Calculated properties

KHgBi in P-6m2 by r2SCAN+rVV10 => calculated density 6.75 g/cm^3, energy relative to competing phases 26 meV/atom, cohesive energy 1.74 eV/atom, electronic DOS g(E_F) 0.07 per eV per atom
CsAgCl2 in P4/nmm by r2SCAN meta-GGA => electronic dielectric permittivity ε_el (r2SCAN meta-GGA) 2.98
ordered Cs0.5Rb0.5O in C2/c by r2SCAN meta-GGA => formation energy -1.11 eV/atom
Sr3MnN3 in P63/m by r2SCAN meta-GGA => formation energy -0.88 eV/atom
Mg2SnGeP4 in I-42m by r2SCAN meta-GGA => calculated density 3.23 g/cm^3, energy relative to competing phases 41 meV/atom, cohesive energy 3.38 eV/atom
Ba2FeTaO6 in P4/mmm by HSE06 hybrid DFT => calculated band gap E_g 2.20 eV
Lu4Nb3O12(AsO4) in P-4 by r2SCAN+rVV10 => pressure dependence of the mean index of refraction d⟨n⟩/dP 3.19 10⁻³ per GPa, highest AO figure of merit for longitudinal acoustic waves 2.73 10⁻¹⁵ s³/kg, largest Brillouin scattering figure of merit n⁷p²/ρv 93.9 10⁻⁹ m² s/kg
Rb2CdZnP2 in Pmm2, gap: HSE06, wavelength: 589, thickness: 500 by r2SCAN with independent particles and HSE06's gap => IPA optical dielectric constant 7.24
Cs2TlBiF6 in Fm-3m by r2SCAN meta-GGA => formation energy -2.60 eV/atom
Mg3In in I4/mmm, wavelength: 300, thickness: 10 by GGA-PBEsol => plasma energy (minimum over polarisation directions) 8.07 eV, reflectance R at λ = 300 nm 88 %, −ε′/ε″ (300 nm) 5.19, L* 95, color coordinate a* 0.00, CIE b* 0.00
AsSeI in P3m1 by r2SCAN+rVV10 => average volume per atom 28.6 Å3/atom [experimental value: AsSeI (P21/c): volume 30.09 Å³/atom (diffraction)]
CaGa3 in Pm-3m, compare: mixture by RPBE against the same mixture => energy above the competing-phase mixture (RPBE) 114 meV/atom
CdGa2Ge2Te2Br2 in P-3m1 by r2SCAN+D4 => calculated Kane parameter E_p for the transition across the lowest direct bandgap 1.30 eV, calculated offset of the absorption edge above E_g 0.44 eV
La6ThIn in Fm-3m by r2SCAN+rVV10 => formation energy -0.14 eV/atom
cubic rubidium hexafluorotitanate in Fm-3m by PBEsol, harmonic => lowest zone-centre optic phonon wavenumber calculated with PBEsol (negative when imaginary) 19 cm⁻¹, PBEsol maximum zone-center phonon frequency without the nonanalytic term 588 cm⁻¹, lowest phonon frequency at cell-doubling q-points (PBEsol, negative if imaginary) 27 cm⁻¹, largest imaginary phonon frequency from PBEsol (shown as negative, 0 if none) 0 cm⁻¹, maximum phonon frequency (PBEsol) 645 cm⁻¹, PBEsol mean phonon frequency ⟨ω⟩ 226 cm⁻¹
FePtP6 in C2/m by r2SCAN meta-GGA => net spin moment 0.00 μB/atom
CaRh2Si2 in I4/mmm by r2SCAN meta-GGA => calculated band gap E_g 0.00 eV
GaGeSe in R-3m by r2SCAN+rVV10 => calculated density 5.11 g/cm^3, cohesive energy 3.71 eV/atom
Ca6La6O3(BO3)8 in Cm by HSE06 hybrid DFT => calculated minimum direct energy gap 6.23 eV
Cs2Te3 in Cmc2_1 by HSE06 with spin-orbit coupling => E_g,dir − E_g (HSE06+SOC) 0.00 eV, SOC-induced band gap narrowing (HSE06) 0.06 eV
Pd3Ge in Pbam by r2SCAN meta-GGA => average volume per atom 15.5 Å3/atom
LiNbO3-type MgTiO3 in R3c by PBEsol, for one domain at 0 K => magnitude of the longitudinal piezoelectric coefficient d_33 along c 8.4 pC/N
TlHCO2 (thallium(I) formate) in Cmcm by r2SCAN, of the electrons alone, at long wavelengths => refraction index 1.825, refractive index anisotropy (Δn) 0.146
NaSnTe in P-3m1 by HSE06 with spin-orbit coupling => SOC-included electronic gap at the HSE06 level 0.25 eV, topological bandgap E_g,topo (HSE06) 0.25 eV